DFT results

r2SCAN+DMFT at 600 K with a fixed double counting run on Fe2Co2Al (R-3m) finished: visible light transmittance of a 10 nm metal film (DMFT) = 22 %, band gap in the paramagnetic state (DMFT optics) = 0.0 eV, DMFT optical spectral weight below 0.5 eV relative to band theory = 56 %, DMFT absorption coefficient at 5000 nm = 27.5 per μm, DMFT-calculated reflectivity R at λ = 5000 nm = 83 %, DMFT solar absorptance of a flat surface = 36 %
r2SCAN+DMFT at 600 K with a fixed double counting run on NbMnSi (P6̄2m, no. 189) finished: relative change in resistivity for a tenfold reduction in the assumed scattering rate = 38 %, κ_e(600 K) from paramagnetic DMFT = 9.2 W/(m·K)
r2SCAN run on SmPd₂Pt₃ (P6/mmm, no. 191) finished: ρ = 14.53 g/cm^3, energy relative to competing phases = -6 meV/atom, total DOS at the Fermi energy = 0.74 per eV per atom
r2SCAN run on Sc₃TaN₄ (P2/c, no. 13) finished: formation enthalpy = -1.99 eV/atom
r2SCAN run on NiSeO₄ (nickel selenate) (Cmcm, no. 63) finished: net spin moment = 0.00 Bohr magnetons per atom
HSE06 with spin-orbit coupling run on PtIn₆Ge₂O₉ (Fm3̄m, no. 225), donors: 10, acceptors: 10, bias: 0.3, permittivity: 8.38 finished: computed excess of the smallest direct bandgap over the fundamental bandgap = 0.08 eV, n-side electron DOS mass = 0.78 m0
r2SCAN+rVV10 run on BaPb₂Bi₂(001) surface (I4/mmm, no. 139) finished: E_surf = 0.38 J/m²
TASK run on AgZnGaTe3 (Cm) finished: computed offset of the lowest direct gap above the band gap from the TASK meta-GGA = 0.00 eV
r2SCAN's bands fitted to HSE06's (with spin-orbit coupling) run on HfSnO₄ (P2/c, no. 13), temperature: 600, bands: hse06, doping: 19 finished: band gap (+) or band overlap (−) of the band structure used, in HSE06 with SOC = 5.26 eV
the Boltzmann equation for a metal (r2SCAN, scaled by Ziman's formula, with PBEsol's spin-orbit correction) run on rock-salt scandium bismuthide finished: phonon-limited resistivity at 77 K from the Ziman formula (r2SCAN, including any spin-orbit correction) = 3.83 μΩ-cm
r2SCAN run on Ca₆MnO₈ (Fm3̄m, no. 225) finished: ρ = 3.42 g/cm^3, energy relative to competing phases = 24 meV/atom, E_coh = 5.57 eV/atom
r2SCAN run on stannite CuZn₂GaSe₄ (I4̄2m, no. 121) finished: ε_elec from r2SCAN = 7.67
r2SCAN+rVV10 run on RbPbAsO₄ (Pnma, no. 62) finished: ρ = 6.08 g/cm^3, energy relative to competing phases = -22 meV/atom, E_coh = 4.31 eV/atom
AMSET without the carriers' screening of phonons (r2SCAN's bands fitted to HSE06's, with spin-orbit coupling) run on Mg₂ZnSe₂S (Cmc2₁, no. 36) finished: AMSET-calculated hole mobility μ_h at 900 K = 2 cm2/V·s, AMSET-calculated p-type power factor maximized over carrier concentration at 900 K = 5.4 μW/(cm K²), Seebeck coefficient calculated with AMSET at 900 K and a hole concentration of 10¹⁹ cm⁻³ = 513 uV/K, ZT_max (p-type, T = 900 K, κ_ph assumed) = 0.40, AMSET hole mobility along the second-best axis at 900 K = 2 cm2/V·s, intrinsic hole–polar-phonon scattering rate at 900 K = 407.3 per ps
r2SCAN run on Ca₂Pt₂Cu (Immm, no. 71) finished: ρ = 8.74 g/cm^3, energy relative to competing phases = -21 meV/atom, E_coh = 4.71 eV/atom, total DOS at the Fermi energy = 0.33 per eV per atom
r2SCAN run on Sc₃Ti₅N₈ (R3̄m, no. 166) finished: shear modulus μ = 193 GPa, tensile modulus = 466 GPa
r2SCAN0 run on Na₂O₂ (sodium peroxide) (P6̄2m, no. 189) finished: static dielectric constant = 5.1
TASK run on Cu₂AlBS₄ (I4̄, no. 82) finished: computed offset of the lowest direct gap above the band gap from the TASK meta-GGA = 0.00 eV
r2SCAN+rVV10 run on LiLuW₂O₈ (P2/c, no. 13) finished: ρ = 7.97 g/cm^3, energy relative to competing phases = -29 meV/atom, E_coh = 6.56 eV/atom
HSE06 run on barite-type lead chromate finished: computed VBM–CBM gap = 2.96 eV [measured: PbCrO4 (monazite, monoclinic P21/n, P21/c): band gap = 2.3 eV (optical absorption)]
r2SCAN run on FeSi-type manganese monosilicide finished: largest atomic magnetic moment = 2.19 μ_B, net magnetization = 1.00 T, absolute spin polarisation at the Fermi level = 67 %, energy by which FM order is favored over the best competing order = 59 meV per magnetic atom [measured: ordered moment = 0.4 μB (B20, for Mn, approximate, low-temperature helical phase), saturation magnetisation = 0.205 T (B20, bulk)]
r2SCAN run on gadolinium aluminate perovskite (Pnma, no. 62) finished: minimum optical phonon frequency at q = 0 = 96 1/cm
r2SCAN+U run on Ti2VO5 (C2/c) finished: minimum optical phonon frequency at q = 0 = 154 1/cm
r2SCAN run on Ba₃Al₃Si₂ (Cmcm, no. 63) finished: shear modulus μ = 30 GPa, tensile modulus = 72 GPa